Benchmark for CsLaS2 (R-3m)

Lattice constant c: calculated: HSE06 24.16 Å; r2SCAN 24.25 Å; PBEsol 23.78 Å; PBE 24.2 Å | experiment: 24.088 Å; 24.08 Å (α-NaFeO2 type, X-ray diffraction)
Lattice constant a: calculated: PBEsol 4.285 Å; r2SCAN 4.334 Å; PBE 4.35 Å; HSE06 4.33 Å | experiment: 4.306 Å (α-NaFeO2 type, X-ray diffraction); 4.303 Å